First-principles data

Q: What does DFT (PBEsol) give for Cu3Zn (Pm-3m)?
A: The calculated density is 8.980 g/cc, the nearest-neighbor distance averaged over all atoms is 2.558 angstrom, the lattice parameter along the a axis is 3.618 angstrom and the average Cu-site bond length (12 nearest neighbors) is 2.558 angstrom.

Task: estimate the DFT (PBE) result for a two-dimensional structure of InS (cell parameters taken from InSe) (remark: doubtful).
Answer: effective mass of electrons 0.46 m0

Task: estimate the DFT (PBEsol) result for SnSi5Ge6 (No. 8) (+1% strain along [010], no Poisson relaxation).
Answer: nearest-neighbor distance averaged over all atoms 2.419 angstrom, shortest bond length from Si to its first coordination sphere 2.380 angstrom and longest center-to-vertex distance in the Si coordination polyhedron 2.449 angstrom

Q: What does DFT (PBE) give for CuCo (P3m1)?
A: The magnetic moment per atom is 0.8 μB/atom.

Task: estimate the DFT (PBE) result for cubic perovskite YAlO3 (Pm-3m).
Answer: volume 10 Å³ per atom
Experimentally, YAlO3 (P63/mmc) has a volume of 12.34 Å³/atom (diffraction).

Task: estimate the DFT (PBE) result for HfB2 (P6/mmm) (on the lattice of TiB2).
Answer: elastic modulus C33 744.1 GPa, elastic modulus C44 418.2 GPa, Poisson's ratio (Voigt–Reuss–Hill average) 0.184, longitudinal wave velocity of the polycrystalline aggregate 8.378 km s⁻¹, transverse elastic wave velocity in the polycrystal 5.213 km s⁻¹ and Debye temperature from elastic constants 836.1 K
Experiment gives unstrained HfB2 (AlB2 type, P6/mmm) a Poisson's ratio of 0.12. Experiment gives unstrained HfB2 (P6/mmm) a Debye temperature of 499 K (calorimetric, low temperature, acoustic modes only convention, low-temperature heat capacity).

Task: estimate the r2SCAN meta-GGA result for MgLa2BiO6 (No. 148) (under 12 GPa pressure).
Answer: volume 13 Å³ per atom

Q: What does mBJ give for Ga5P4Sb (I-4)?
A: The theoretical bandgap energy is 2.0 eV.

Task: estimate the PET-OMAD-S+D3(BJ) (machine-learned potential) result for MgCdPI (No. 156) (+1% biaxial strain parallel to (0001)).
Answer: softest optical mode frequency at q = 0 (negative if unstable) 35.79 cm-1

Q: What does DFT (PBE) give for RhCu3 (No. 166) (cell parameters taken from NiCu3)?
A: The mean density of states in a window of roughly ±0.2 eV centred on EF is 0.639 states/eV per atom and the average vF is 4.441 10⁵ m/s.

Task: estimate the r2SCAN meta-GGA result for MgSbBiS (No. 129) (under 3 GPa pressure).
Answer: lattice parameter along the a axis 4.595 angstrom, c 9.231 angstrom, calculated density 6.595 g/cc, nearest-neighbor distance averaged over all atoms 2.799 angstrom and average Mg-site bond length (4 nearest neighbors) 2.922 angstrom

Q: What does DFT (PBEsol) give for L12 Ni3Fe (No. 221)?
A: The volume is 11 Å³ per atom.
Experiment gives it a volume of 11.14 Å³/atom (diffraction).

Q: What does r2SCAN+D3(BJ) give for ordered MoSe1.75Te0.25 (No. 8)?
A: The lattice parameter along the a axis is 27.00 angstrom, the unit cell dimension b is 3.330 angstrom, the c is 5.763 angstrom, the calculated density is 6.980 g/cc, the nearest-neighbor distance averaged over all atoms is 2.542 angstrom and the angle β between the conventional lattice vectors a and c is 102.3 degrees.

Q: What does DFT-LDA give for Sb2Te3 (No. 166) (-1.5% biaxial strain parallel to (0001))?
A: The softest optical mode frequency at q = 0 (negative if unstable) is 52.38 cm-1.

Q: What does DFT (PBE) give for YScGa2N4 (No. 8) (under 3 GPa pressure)?
A: The effective mass of electrons is 0.19 m0.

Q: What does MACE-MPA-0 (machine-learned potential) give for hexagonal Mg2Ni (P6222) (-1% biaxial strain in the (11-20) plane)?
A: The strain energy Es is 1.315 meV per atom and the average in-plane stress (σxx + σyy)/2 (tensile > 0) is -1.229 GPa.

Q: What does DFT (PBE) give for ordered Hf0.5Zr0.5TaO4 (No. 115)?
A: The volume is 11 Å³ per atom.

Q: What does HSE06@PBE give for a sheet of In3GaS4 (on the lattice of In3GaSe4)?
A: The theoretical bandgap energy is 2.0 eV.

Q: What does DFT (PBE) give for SrC2N2O2 (C2/c) (remark: doubtful: it includes the strain energy of another functional's geometry)?
A: The heat of formation is -1.1 eV atom⁻¹.

Task: estimate the PW91 result for β-Ge3N4 (+2% biaxial strain parallel to (0001)) (remark: doubtful).
Answer: hole effective mass mh* harmonically averaged over directions 3.074 m0

Task: estimate the SevenNet-l3i5 (machine-learned potential) result for ScInGaN3 (No. 107) (remark: without LO-TO splitting).
Answer: highest optical phonon frequency at Γ 602 cm-1

Q: What does DFT (PBEsol) give for InAsOF5 (No. 12)?
A: The effective mass of electrons is 0.48 m0.

Q: What does PBE+D3(BJ) give for ordered In0.25Ga0.75S (No. 156) (remark: without LO-TO splitting)?
A: The highest optical phonon frequency at Γ is 355 cm-1.

Task: estimate the DFT (PBE) result for Si3CGe2 (No. 44).
Answer: longest center-to-vertex distance in the Ge coordination polyhedron 2.413 angstrom

Task: estimate the DFT (PBEsol) result for BaPd2Bi2 (No. 123).
Answer: mean density of states in a window of roughly ±0.2 eV centred on EF 0.483 states/eV per atom

Q: What does r2SCAN0 give for ScInGa2O6 (No. 156) (+1% (0001) biaxial strain, out-of-plane dimension fixed)?
A: The theoretical lowest direct bandgap is 4.581 eV.

Task: estimate the rev-vdW-DF2 result for NiF2 (No. 166) (under 3 GPa pressure).
Answer: lattice parameter along the a axis 3.070 angstrom, c 12.03 angstrom, calculated density 4.908 g/cc, nearest-neighbor distance averaged over all atoms 2.016 angstrom and average F-site bond length (3 nearest neighbors) 2.016 angstrom
Measurements on NiF2 (tetragonal, P42/mnm) at ambient pressure find a density of 4.7 g/cm³.

Task: estimate the PET-OMat-S (machine-learned potential) result for ZnHg3Te4 (P-43m).
Answer: heat of formation -0.2 eV atom⁻¹

Task: estimate the MEAM (force field) result for Co2Ni5Al7 (No. 10) (-1.2% biaxial strain parallel to (010)).
Answer: strain energy Es 2.429 meV per atom and average in-plane stress (σxx + σyy)/2 (tensile > 0) -2.669 GPa

Q: What does DFT (PBE) give for Ca2TiGeN4 (No. 82) (-2% biaxial strain parallel to (001))?
A: The strain energy Es is 3.388 meV per atom and the average in-plane stress (σxx + σyy)/2 (tensile > 0) is -1.697 GPa.

Task: estimate the MS2 result for Mg3SnSe2Te2 (No. 47).
Answer: mean density of states in a window of roughly ±0.2 eV centred on EF 0.065 states/eV per atom

Task: estimate the rev-vdW-DF2 result for GaBP2 (No. 187).
Answer: B0 50 GPa